First-principles data

SrBa₄Te₅ (No. 166), +2.4% uniaxial strain along [0001] by PBEsol (remark: without LO-TO splitting) → top optical phonon 145 cm-1
chromium aluminum carbide (Cr₂AlC) (No. 12) by MACE-MPA-0 (machine-learned potential) → volume 11.0 Å³/atom
NiIrMnV (No. 47), -2% uniaxial strain along [100] by PBEsol (remark: doubtful) → density of states within about 0.2 eV of the Fermi level 0.741 states/eV per atom, mean Fermi velocity 3.482 10⁵ m/s, spin polarisation near the Fermi level -0.41 %, largest spin moment on one atom 1.828 μB, energy relative to the unstrained cell 3.351 meV/atom, uniaxial stress, positive in tension -4.537 GPa
Ni₂RuW (No. 119) by MS-B86bl → energy of formation -0.04 eV/atom
Mo₃C₂ (No. 167) by PBEsol → density of states within about 0.2 eV of the Fermi level 0.722 states/eV per atom
CdMgTe₂ (No. 115), -1.2% biaxial strain in the (001) plane by AM05 → energy relative to the unstrained cell 1.202 meV/atom, mean in-plane stress, positive in tension -0.479 GPa
RbSnInBr4Cl2 (C2), -2.4% biaxial strain in the (001) plane by PET-OMat-S (machine-learned potential) → volume 38.4 Å³/atom
ZrHf₂Sc₉ (No. 71), -1.5% uniaxial strain along [010] by SevenNet-0 (machine-learned potential) → lowest optical phonon at the zone centre (negative if imaginary) 47.65 cm⁻¹
lead(II) oxide (PbO) (No. 44), +1.6% biaxial strain in the (001) plane by r2SCAN → volume 20.1 Å³/atom; vs measured: unstrained PbO (P4/nmm): volume 19.64 Å³/atom (diffraction)
silicon monosulfide (SiS) (No. 36) by LDA (remark: doubtful: the result may owe much to the strain of another method's geometry) → density of states within about 0.2 eV of the Fermi level 0.032 states/eV per atom
AcF2I (P-3m1), -2.4% uniaxial strain along [1-100], other dimensions held by HISS → calculated smallest direct gap 5.693 eV
HgKCsO₂ (No. 107) by SevenNet-l3i5+D3(BJ) (machine-learned potential) → bulk modulus 25 GPa
AgCu₃Cs₄ (No. 25) by r2SCAN+SOC → volume 39.7 Å³/atom
ZrTaCGe (No. 187), on the lattice of HfZrCGe by rev-vdW-DF2 → density of states within about 0.2 eV of the Fermi level 0.588 states/eV per atom
MgLaCoAl2 (P4/mmm) by HSE06 → calculated band gap 0.00 eV
BiInTi₆ (No. 200) by N12 → density of states within about 0.2 eV of the Fermi level 1.617 states/eV per atom
AgNaSe (No. 67) by PBEsol → static permittivity 7.2
Cu2Ga2SeTe3 (C2) by LDA → energy of formation -0.29 eV/atom
aluminium vanadate (AlVO₄) (No. 63) by PBEsol (remark: without LO-TO splitting) → top optical phonon 973 cm-1
LuCN₂F (No. 63) by PBEsol → transverse speed of sound in a polycrystal 2.863 km/s, elastic Debye temperature 424.7 K
GaLuB₂O₆ (No. 148) by r2SCAN → longitudinal speed of sound in a polycrystal 7.018 km/s, transverse speed of sound in a polycrystal 3.773 km/s, elastic Debye temperature 583.9 K
tantalum phosphide (TaP) (No. 63) by OFR2 → volume 15.4 Å³/atom
LiRh₃Ca₂ (No. 166) by rVV10 → density of states within about 0.2 eV of the Fermi level 0.878 states/eV per atom, spin polarisation near the Fermi level -40.07 %, largest spin moment on one atom 0.279 μB
hexagonal diamond tin (No. 194), -1.5% biaxial strain in the (0001) plane, other dimensions held by PBEsol → lowest optical phonon at the zone centre (negative if imaginary) 23.91 cm⁻¹